{"compound": "Ag", "system": "(001)-oriented surface, d_slab = 6.1 Å", "method": "SCC-DFTB (tight binding)", "density of electronic states g(E) within roughly 0.2 eV on either side of the Fermi level [states/eV per atom]": 0.425}
{"compound": "2H delafossite CuGaO₂", "system": "Ni substituting for Cu, on 1 of 8 sublattice sites", "measured": "undoped CuGaO2 (delafossite): optical gap 3.6 eV (direct absorption edge)", "method": "PBE0", "theoretical largest energy gap near the Fermi level [eV]": 2.406, "theoretical occupied-unoccupied gap [eV]": 2.406, "total magnetic moment per cell [μB]": 1, "maximum site-projected spin moment [μB]": 0.812}
{"compound": "cubic BAs", "space_group": "F-43m", "system": "(110) surface, 5.1 Å film", "method": "DFT-PBEsol", "mean nearest-neighbour (NN) spacing [angstrom]": 2.042, "slab thickness between the outermost nuclei [angstrom]": 3.781, "closest atom–atom distance [angstrom]": 2.029}
{"compound": "Sc₃AlInN₅", "space_group": "Cm, no. 8", "method": "DFT-PBEsol", "hole effective mass (harmonic mean over directions) [mₑ]": 0.581, "mixing energy relative to Sc₃In₂N₅ and Sc₃Al₂N₅ in the C2/m structure [meV atom⁻¹]": 24.51}
{"compound": "LuSi₂NbO₈", "space_group": "I4̄m2, no. 119", "system": "Fe substituting for Si (site 1 of 2), on 1 of 6 sublattice sites", "method": "DFT-PBE", "remark": "doubtful", "theoretical largest energy gap near the Fermi level [eV]": 1.286}
{"compound": "A15 Nb₃Ir", "method": "DFT-PBEsol", "density of electronic states g(E) within roughly 0.4 eV on either side of the Fermi level [states/eV per atom]": 0.740, "Voigt–Reuss–Hill shear modulus [GPa]": 108.2, "E_VRH [GPa]": 282.1, "elastic stiffness coefficient c11 [GPa]": 450.6, "elastic stiffness coefficient c12 [GPa]": 133.9, "elastic stiffness coefficient c44 [GPa]": 83.49}
{"compound": "PtGeSb2Te5", "space_group": "P3m1", "system": "neutral Ge vacancy, 36-atom cell, from the pure elements", "method": "MACE-MPA-0 (machine-learned potential)", "remark": "doubtful: it includes the strain energy of another functional's geometry", "energy of formation [eV]": -0.52}
{"compound": "Ti6AgAu", "space_group": "Fm-3m", "system": "neutral Ag-on-Ti antisite, 32-atom cell, from the pure elements", "method": "DFT-PBE", "energy of formation [eV]": 0.23}
{"compound": "ScHfFe4", "space_group": "F-43m", "system": "neutral Sc-on-Fe antisite, 24-atom cell, from the pure elements", "method": "DFT-PBEsol", "energy of formation [eV]": 1.63}
{"compound": "Th₃Tl₅", "space_group": "Cmcm, no. 63", "system": "Sn substituting for Tl (site 2 of 3), on 1 of 20 sublattice sites", "method": "DFT-PBEsol", "density of electronic states g(E) within roughly 0.4 eV on either side of the Fermi level [states/eV per atom]": 0.632}
{"compound": "Y₂AlGaO₆", "space_group": "R3̄, no. 148", "method": "MACE-MPA-0 (machine-learned potential)", "Γ-point frequency of the computational cell's topmost phonon branch [cm-1]": 716.5}
{"compound": "SnO₂", "space_group": "P3₂21, no. 154", "measured": "SnO2 (tetragonal, P42/mnm): formation enthalpy -580.7 kJ/mol (298 K)", "method": "DFT-PBEsol", "remark": "doubtful: it includes the strain energy of another functional's geometry", "E_form [eV/atom]": -1.36}
{"compound": "Cs2HF", "space_group": "R-3m", "method": "DFT-PBEsol", "bulk modulus K [GPa]": 17}
{"compound": "Hf₂SnS₆", "space_group": "C2/m, no. 12", "system": "isolated sheet, 1-layer-thick film", "method": "rev-vdW-DF2", "energy of cleavage [J/m2]": 0.30}
{"compound": "YSc₄N₅", "space_group": "I4/m, no. 87", "method": "PET-MAD-S 1.6 (machine-learned potential)", "Voigt–Reuss–Hill shear modulus [GPa]": 151.7, "E_VRH [GPa]": 355.1, "elastic stiffness coefficient c11 [GPa]": 383.9, "elastic stiffness coefficient c12 [GPa]": 78.03, "elastic stiffness coefficient c13 [GPa]": 79.19, "elastic stiffness coefficient c33 [GPa]": 375.5}
{"compound": "W4TeS3Se4", "space_group": "Pm", "method": "PET-OMAD-S (machine-learned potential)", "remark": "doubtful: it includes the strain energy of another functional's geometry", "E_form [eV/atom]": -0.63}
{"compound": "Si₃Sb₄", "space_group": "I4̄3d, no. 220", "system": "Ga substituting for Si, 8.33% Ga substitution", "method": "DFT-PBE", "a-axis lattice constant [angstrom]": 9.205, "mean dopant-site bond length (CN = 4) [angstrom]": 2.751, "volumetric strain based on volume per atom [%]": 2.015}
{"compound": "GaS", "space_group": "R3̄m, no. 166", "system": "isolated sheet, 3-layer stack", "method": "PBE+D3(BJ)", "energy of cleavage [J/m2]": 0.31}
{"compound": "Zr2IrAuSn2", "space_group": "R3m", "system": "(11-20) surface, 9.0 Å film", "method": "DFT-PBEsol", "surface energy [J/m2]": 1.85}
{"compound": "YSc₃In₂P₅N", "space_group": "C2/m, no. 12", "method": "MACE-MPA-0 (machine-learned potential)", "Voigt–Reuss–Hill shear modulus [GPa]": 41.29, "E_VRH [GPa]": 106.2, "Γ-point frequency of the computational cell's topmost phonon branch [cm-1]": 478.0}
{"compound": "PdTe₂", "space_group": "C2/m, no. 12", "measured": "PdTe2 (P-3m1): volume 23.90 Å³/atom (113 K, diffraction)", "method": "MACE-MPA-0 (machine-learned potential)", "volume [A^3/atom]": 25.4}
{"compound": "LaCu₂Si₂", "space_group": "I4/mmm, no. 139", "system": "(100)-oriented surface, d_slab = 8.2 Å", "method": "DFT-PBEsol", "electron work function [eV]": 3.92}
{"compound": "delta-ZnCl₂", "system": "(010)-oriented surface, d_slab = 11.7 Å", "method": "DFT-PBEsol", "surface energy [J/m2]": 0.27}
{"compound": "CsPbBr₂Cl", "space_group": "P4/mmm, no. 123", "method": "PET-OMAD-S (machine-learned potential)", "bulk modulus K [GPa]": 22}